Simulation summary

DFT-r2SCAN run on CuTaF6 (space group P312) finished: computed Eg (direct) = 1.42 eV
DFT-HSE06 run on Cs2LiTbCl6 (space group Fm-3m) (remark: 4f levels left out) finished: computed Eg (direct) = 6.37 eV
DFT-HSE06 run on Cs2S2 (space group Immm) finished: computed Eg (direct) = 2.95 eV
DFT-HSE06 run on SrGeO3 (space group Pm-3m) finished: computed Eg (direct) = 2.73 eV; vs expt.: smallest direct gap 3.5 eV (cubic perovskite)